Calculated properties

Within PBEsol, chalcopyrite AgInSe2(110) in #122 (8.6 Å slab) is found to have a VBM depth below vacuum of 5.62 eV.
A neutral titanium monovacancy (V_{Ti}) in ordered Ti0.5Zr0.5N in #123 (relative to the pure elements, supercell of 32 atoms) was studied in r2SCAN+rVV10, where its formation energy equals 2.75 eV.
Mo2CoS4(001) in #12 (5.4 Å slab) was studied in MACE-MPA-0 (machine-learned potential), where its surface formation energy equals 1.44 J m⁻².
Within r²SCAN, niobium replacing hafnium (Nb_{Hf}) in ordered Hf0.5Ti0.5C in #166 (with 25% niobium) is found to have an average DOS within approximately ±0.4 eV of the Fermi level of 0.167 states/eV per atom.
Lithium replacing zinc (Li_{Zn}) (site 2 of 2) in ordered Mg0.5Zn0.5O in #156 (sublattice concentration 1/8) was studied in PBEsol, where its a-axis lattice constant equals 3.250 Å, its c equals 10.28 Å, its doped-site bond distance d_avg, averaged over the 4 nearest neighbours equals 1.987 Å and its change in average atomic volume equals -0.924 %.
Within MACE-MPA-0 (machine-learned potential), CaF2-type CoSi2(111) (15.5 Å slab) is found to have a surface formation energy of 1.51 J m⁻².
Within PBEsol, a neutral titanium monovacancy (V_{Ti}) in TiMo in #65 (32-site supercell) is found to have an average DOS within approximately ±0.4 eV of the Fermi level of 1.075 states/eV per atom.
Indium replacing silicon (In_{Si}) in SrAl2Si2 in #164 (sublattice concentration 1/12) was studied in PBE, where its substitution energy E_sub equals 1.10 eV.
Within r2SCAN+D3(BJ), a (110)-cut slab of InAs (~9 Å thick, outermost As replaced by Sb) is found to have a VBM depth below vacuum of 4.71 eV.
Hf2SnS6 in C2/m was studied in SevenNet-l3i5+D3(BJ) (machine-learned potential), where its V/N equals 21.9 Å^3/atom.
Within PBEsol, a neutral tantalum monovacancy (V_{Ta}) in TaWN2 in #25 (relative to the pure elements, supercell of 32 atoms) is found to have a formation energy of 0.17 eV.
Within PBE, Al4N3F3(100) in #5 (8.2 Å slab) is found to have a surface formation energy of 0.86 J m⁻².
YSc4N5 in #87 was studied in r²SCAN, where its V/N equals 12.1 Å^3/atom.
In2GaAs3 in #156 was studied in optB88-vdW, where its calculated energy band gap equals 0.00 eV.
Within PBEsol, NbVCO(11-20) in #160 (7.6 Å slab) is found to have a work function Φ of 3.76 eV.
Within MACE-MPA-0 (machine-learned potential), HfZrNbGeO8 in P222 is found to have a bulk modulus B of 218 GPa.
Cs3SbAsI9 in #156 was studied in PET-OMat-S (machine-learned potential), where its V/N equals 47.9 Å^3/atom.
3C-SiC was studied in LDA, where its V/N equals 10.2 Å^3/atom. In the lab, SiC (F-43m) shows a volume of 10.35 Å³/atom (diffraction).
Tungsten replacing niobium (W_{Nb}) (site 1 of 2) in MgNb2O6 in #113 (sublattice concentration 1/8) was studied in PBEsol, where its net magnetic moment of the simulation cell (spin only) equals 1 μ_B.
AgAl(11-20) in #187 (4.4 Å slab) was studied in WC, where its calculated energy band gap equals 0.00 eV.
Cs2ScTlCl6 in #225 was studied in PBEsol, where its calculated energy band gap equals 3.29 eV.
Within PBEsol, the (100) surface of rutile HfO2 in P42/mnm (7.3 Å film) is found to have a calculated direct gap E_g,dir of 3.797 eV. In experiments on bulk HfO2 (monoclinic, P21/c), the smallest direct gap is 5.61 eV (powder, 300 K, diffuse reflectance).
The (100) surface of tetragonal YOF in P4/nmm (7.6 Å film) was studied in r²SCAN, where its VBM depth below vacuum equals 5.51 eV.
Within PBEsol, carbon replacing nitrogen (C_{N}) in CaGaN in #129 (sublattice concentration 1/8) is found to have an a-axis lattice constant of 3.543 Å, a c of 7.523 Å, an average distance from the dopant atom to the nearest neighboring atom of 1.861 Å and a change in average atomic volume of 1.381 %.
A neutral zirconium monovacancy (V_{Zr}) in ordered Hf0.25Zr0.5Ti0.25O2 in #121 (relative to the pure elements, supercell of 24 atoms) was studied in PBEsol (remark: doubtful: the cell isn't fully relaxed), where its formation energy equals 16.89 eV.
In2GaTe2Se(11-20) in #156 (8.4 Å slab) was studied in PBEsol, where its calculated energy band gap equals 0.00 eV.
Within PBE, an atomically thin sheet of HfSeS is found to have an electron affinity (EA) of 5.01 eV.
β-tin Si in #141 was studied in LAK, where its average DOS within approximately ±0.4 eV of the Fermi level equals 0.350 states/eV per atom.
ordered InAs0.6Sb0.4(100) in #119 (6.7 Å slab) was studied in PBEsol, where its surface formation energy equals 0.52 J m⁻².
Cd2ZnSSe2(100) in #119 (10.5 Å slab) was studied in HSE06@PBE, where its calculated energy band gap equals 2.25 eV.
Within HSE06, diamond-cubic Ge in Fd-3m is found to have a calculated energy band gap of 0.28 eV.
Within PBE+D3(BJ), iodine replacing selenium (I_{Se}) (next to 3 Mo) in MoCrS2Se2 in #156 (with 12.5% iodine) is found to have an a-axis lattice constant of 3.181 Å, a c of 12.42 Å, a doped-site bond distance d_avg, averaged over the 3 nearest neighbours of 2.771 Å and a change in average atomic volume of 1.907 %.